Simulation summary

GGA-PBEsol predicts that Fe6PtPd (P4/mmm) has a total magnetic moment per atom of 2.1 Bohr magnetons per atom.

BLYP predicts that FePtPdNi (Pmmm) (-3.6% (010) biaxial strain, out-of-plane dimension fixed) has a total magnetic moment per atom of 1.1 Bohr magnetons per atom.

WC predicts that La3TiSc2O9 (Cmmm) has a total magnetic moment per atom of 0.0 Bohr magnetons per atom.

LDA predicts that TiTaO4 (Pmn21) has a total magnetic moment per atom of 0.0 Bohr magnetons per atom.

PBE+U predicts that EuPdCd (Pnma) has a total magnetic moment per atom of 2.4 Bohr magnetons per atom.

SCAN gives MnPtSb (P-43m) a total magnetic moment per atom of 1.4 Bohr magnetons per atom. When MnPtSb (F-43m) is measured, the net moment is 1.37 μB/atom (at 2 K, by SQUID magnetometry, on a single crystal).

GGA-PBEsol predicts that CrTiCN (Cm) (+3% biaxial strain in the (001) plane, other dimensions held) has a total magnetic moment per atom of 0.0 Bohr magnetons per atom.

GGA-PBEsol predicts that NdS (Fm-3m) (+2% biaxial strain in the (001) plane) has a total magnetic moment per atom of 1.9 Bohr magnetons per atom.

GGA-PBE predicts that NiCO3 (R-3c) (spins alternating (10-10) planes) has a total magnetic moment per atom of 0.0 Bohr magnetons per atom.

LDA gives MnNBr (P-6m2) (under 3 GPa pressure) (remark: not the ground state) a total magnetic moment per atom of 1.3 Bohr magnetons per atom.

GGA-PBE gives Ni5Au3 (I4/mmm) ((110) biaxial strain, ε = -2%) a total magnetic moment per atom of 0.3 Bohr magnetons per atom.

GGA-PBE gives MnPdPtNi (Pmmm) (under 4 GPa pressure) a total magnetic moment per atom of 1.2 Bohr magnetons per atom.